We ran DFT (LDA) on KNa2YCl6 (space group R3) (under biaxial strain of +3% in the (0001) plane) and found that its E_strain is 4.410 meV per atom and its ⟨σ∥⟩ (tension positive) is 0.973 GPa.
We ran DFT (r2SCAN) on Co4Zn3Sn (space group I4/mmm) and found that its electronic density of states near the Fermi level (within about 0.2 eV) is 0.499 states/eV per atom.
When strontium zirconium selenide (SrZrSe3) (space group Pnma) (-0.5% uniaxial strain parallel to [001]) is calculated with hybrid DFT (HSE06), the computed VBM–CBM gap is 0.91 eV.
We ran SOGGA11 on B4P3Bi (space group I-42m) and found that its volume per atom is 13.2 Å^3/atom.
We ran DFT (LDA) on Lu3ScSb4 (space group Pm-3m) (+3% uniaxial strain parallel to [111]) and found that its volume per atom is 25.6 Å^3/atom.
When HfV3Cd2C2 (space group P3m1) is calculated with DFT (LDA) (remark: doubtful: the average over energy may be far from the value at the Fermi level itself, and can even change the other way), the electronic density of states near the Fermi level (within about 0.2 eV) is 0.672 states/eV per atom.
We ran HSEsol on SrAg2Sn2 (space group P4/nmm) and found that its volume per atom is 24.7 Å^3/atom. In experiments on SrAg2Sn2 (I4/mmm), the volume is 25.58 Å³/atom (diffraction).
We ran DFT (r2SCAN) on EuAuZn2Ge (space group I4mm) (remark: without LO-TO splitting) and found that its highest optical phonon frequency at Γ is 204 cm^-1.